r2SCAN run on NTa4 in C2/c finished: mean atomic volume = 16 Å^3/atom
r²SCAN+U run on DyV8O12 in Imm2 finished: mean atomic volume = 11 Å^3/atom
r2SCAN run on Ca2CuO6Ta in P2_1/c finished: mean atomic volume = 11 Å^3/atom
r2SCAN run on N3Ta5 in P6_3/mmc finished: mean atomic volume = 13 Å^3/atom
HSE06 run on Ag4CdFe2O8Sn in C2/m finished: mean atomic volume = 14 Å^3/atom
r²SCAN+rVV10 run on CuPtSe2 in C2/m finished: mean atomic volume = 19 Å^3/atom
r²SCAN+rVV10 run on Cd3Pr2Sb4 in Pnma finished: mean atomic volume = 31 Å^3/atom
r2SCAN run on AlNbZr in P6_3/mmc finished: mean atomic volume = 19 Å^3/atom
r2SCAN run on Zn2Ga2O5 in C2/m finished: mean atomic volume = 10 Å^3/atom
r2SCAN run on Hf2O6Pd in Pca2_1 finished: mean atomic volume = 11 Å^3/atom
r2SCAN run on Cu2O5Zr in C2/m finished: mean atomic volume = 12 Å^3/atom
r²SCAN+rVV10 run on O4SiSn in P-42_1m finished: mean atomic volume = 10 Å^3/atom
r2SCAN run on magnesium aluminate spinel in Fd-3m finished: mean atomic volume = 9 Å^3/atom; vs experiment: volume 9.42 Å³/atom (diffraction)
r²SCAN+rVV10 run on P3Re2RuZn2 in P2/m finished: mean atomic volume = 14 Å^3/atom
r2SCAN run on Fe8NbSn4Ti3 in Pm-3m finished: mean atomic volume = 15 Å^3/atom
r²SCAN+rVV10 run on ScBi3As4 in Pmn21 finished: mean atomic volume = 26 Å^3/atom
r2SCAN run on COsRe4 in P-3m1 finished: mean atomic volume = 13 Å^3/atom
r2SCAN run on CmNi in Cmcm finished: mean atomic volume = 20 Å^3/atom
r²SCAN+U run on Ag3NbNiO5 in P4mm finished: mean atomic volume = 14 Å^3/atom
r2SCAN run on Pt2ScTi in Pmm2 finished: mean atomic volume = 17 Å^3/atom
r²SCAN+rVV10 run on Au4MoTe4 in P6_3/mmc finished: mean atomic volume = 24 Å^3/atom
r²SCAN+rVV10 run on CoGa2Se3 in P2_1/m finished: mean atomic volume = 24 Å^3/atom
r2SCAN run on AlNO4 in F-43m finished: mean atomic volume = 14 Å^3/atom
r²SCAN0 run on Cl3LiRa in Pnma finished: mean atomic volume = 25 Å^3/atom
r2SCAN run on α-molybdenum disilicide finished: mean atomic volume = 13 Å^3/atom; vs experiment: volume 13.42 Å³/atom (diffraction)
r2SCAN run on B2I12Mg3 in P-3 finished: mean atomic volume = 40 Å^3/atom
r2SCAN run on MgSi5 in P2_1/m finished: mean atomic volume = 19 Å^3/atom
r2SCAN run on SrZr2NbN5 in Cmc21 finished: mean atomic volume = 13 Å^3/atom
r²SCANh run on GaO8TaTi2 in P2/c finished: mean atomic volume = 10 Å^3/atom
r2SCAN run on magnesium metasilicate in C2/m finished: mean atomic volume = 9 Å^3/atom; vs experiment: MgSiO3 (Pbca): volume 10.41 Å³/atom (diffraction)
r²SCAN+rVV10 run on LiNaS in P4/nmm finished: mean atomic volume = 19 Å^3/atom
r2SCAN run on YScZrO5 in P1 finished: mean atomic volume = 13 Å^3/atom